Fe3CoAl4 [Cmmm], double counting: fixed, bands: r2scan, kelvin: 600 / r2SCAN+DMFT at 600 K with a fixed double counting, paramagnetic / gap in the paramagnetic DMFT spectral function 0.0 eV / DMFT long-time local moment along one axis in the paramagnetic state, maximum over sites 0.83 μB / largest instantaneous local magnetic moment along one axis from DMFT 1.77 μB
BaFe2O3(OH)2·9H2O [P-1] / r2SCAN+U+rVV10 / largest local moment 3.69 μB / μ_0M_s 0.00 T / energy advantage of parallel spin alignment over the best alternative arrangement -236 meV per magnetic atom
Mo2Mn3Si [P63/mmc] / r2SCAN meta-GGA / compression modulus 190 GPa
HgNbSe3 [P4/nmm] / r2SCAN+rVV10 / net magnetic moment μ 0.00 μB/atom
SrSc2SiO6 [C2] / r2SCAN meta-GGA / net magnetic moment μ 0.00 μB/atom
DyZr3N2 [R-3m], no spin / r2SCAN meta-GGA / ρ_calc 7.54 g cm⁻³ / electronic DOS g(EF) 0.561 per eV per atom
GeMoSe5 [Pc] / r2SCAN+rVV10 / V/N 26.2 Å3/atom
GdN4NbSi [P2_1/c] / r2SCAN meta-GGA / net magnetic moment μ 0.00 μB/atom
Lu3MgN5Zr [Cm] / r2SCAN meta-GGA / V/N 12.6 Å3/atom
hexagonal FeInO3 / r2SCAN meta-GGA / compression modulus 187 GPa
tetragonal Na3S4Sb, (101) slab / r2SCAN meta-GGA / specific surface energy 0.25 J m⁻²
O6RuSi2 [P2_1] / r2SCAN meta-GGA / V/N 12.6 Å3/atom
AlF7Pb [P-1] / r2SCAN meta-GGA / E_f -2.83 eV atom⁻¹
N2S3Sr2Zr2 [C2/m] / r2SCAN meta-GGA / calculated band gap Eg 2.15 eV
BrCl2Fe [C2/c], (11-1) slab / r2SCAN+U+rVV10 / specific surface energy 0.16 J m⁻²
NO2 [P-1], (10-1) slab / r2SCAN+rVV10 / specific surface energy 0.19 J m⁻²
Fe6Ga6Mn [Immm] / r2SCAN meta-GGA / largest local moment 3.86 μB / μ_0M_s 1.11 T / spin polarization ratio at the Fermi energy (absolute value) 37 % / energy advantage of parallel spin alignment over the best alternative arrangement 54 meV per magnetic atom
Ca2H8RuSr [P-3m1] / HSE06 hybrid DFT / calculated smallest direct gap 4.27 eV
As4Nb2Sr3 [P2_1/m] / r2SCAN meta-GGA (remark: the magnetic order is undecided) / largest local moment 0.18 μB / μ_0M_s 0.02 T / spin polarization ratio at the Fermi energy (absolute value) 1 % / energy advantage of parallel spin alignment over the best alternative arrangement 0.0 meV per magnetic atom
Ba3N6Ti2V [P4/nmm] / r2SCAN meta-GGA / ρ_calc 5.64 g cm⁻³ / E_hull (compound itself excluded from the hull) 78 meV per atom / cohesive energy Ec 5.48 eV atom⁻¹ / electronic DOS g(EF) 0.10 per eV per atom
Ba3InSb4Y [P2_1/m] / r2SCAN meta-GGA / net magnetic moment μ 0.00 μB/atom
OSZr [Pnma], (001) slab / r2SCAN meta-GGA / valence band maximum below the vacuum level 7.03 eV
AgGaS2 [I4/mcm] / r2SCAN meta-GGA / net magnetic moment μ 0.00 μB/atom
Co3Mn [Fm-3m] / r2SCAN meta-GGA / largest local moment 3.36 μB / μ_0M_s 2.30 T / spin polarization ratio at the Fermi energy (absolute value) 55 % / energy advantage of parallel spin alignment over the best alternative arrangement 218 meV per magnetic atom; vs measured: Co0.75Mn0.25 (alloy, Fm-3m): ordered moment = 0.6 μB (for Co, average moment), saturation moment per atom = 0.5 μB (magnetisation)